formula; symmetry; lab value; method; result
tetragonal intermetallic TiCuAl3; #107; -; DFT (PBEsol); "density 4.340 g/cm³; mean distance to the nearest neighbour 2.642 Å; lattice constant a 2.901 Å; lattice constant c 17.49 Å; mean distance from the Ti site to its 12 nearest neighbours 2.817 Å"
rhombohedral BaSr2In3Sn3H3; #146; -; HSE06 hybrid DFT; "density 5.523 g/cm³; mean distance to the nearest neighbour 2.352 Å; lattice constant a 8.143 Å; lattice constant c 15.96 Å; mean distance from Ba to its 3 nearest neighbours 2.821 Å; mean distance from Sr to its 3 nearest neighbours 2.699 Å"
tetragonal barium magnesium arsenide (BaMg2As2); #139; -; r2SCAN meta-GGA; "density 4.308 g/cm³; mean distance to the nearest neighbour 2.853 Å; lattice constant a 4.334 Å; lattice constant c 13.78 Å; mean distance from the As site to its 4 nearest neighbours 2.666 Å"
tetragonal intermetallic Mo2CuAl; #139; -; r2SCAN meta-GGA; "density 8.148 g/cm³; mean distance to the nearest neighbour 2.614 Å; lattice constant a 3.697 Å; lattice constant c 8.422 Å; mean distance from the Mo site to its 12 nearest neighbours 2.739 Å"
tetragonal intermetallic SrZrAg2; #123; -; r2SCAN meta-GGA; "density 6.777 g/cm³; mean distance to the nearest neighbour 3.059 Å; lattice constant a 3.575 Å; lattice constant c 7.564 Å; mean distance from the Ag site to its 5 nearest neighbours 2.962 Å"
rhombohedral rubidium scandium oxide (RbScO2); #166; a = 3.25, c = 19.2 Å (powder, X-ray diffraction); DFT (PBEsol); "density 4.672 g/cm³; mean distance to the nearest neighbour 2.321 Å; lattice constant a 3.240 Å; lattice constant c 19.05 Å; mean distance from the Sc site to its 6 nearest neighbours 2.156 Å"
rhombohedral Ge3C; #160; -; DFT (PBEsol); "density 5.591 g/cm³; mean distance to the nearest neighbour 2.118 Å; lattice constant a 3.604 Å; lattice constant c 18.21 Å; mean distance from the C site to its 4 nearest neighbours 2.117 Å"
tetragonal intermetallic CaPtSn; #129; -; r2SCAN meta-GGA; "density 8.007 g/cm³; mean distance to the nearest neighbour 2.856 Å; lattice constant a 4.630 Å; lattice constant c 6.846 Å; mean distance from the Pt site to its 4 nearest neighbours 2.731 Å"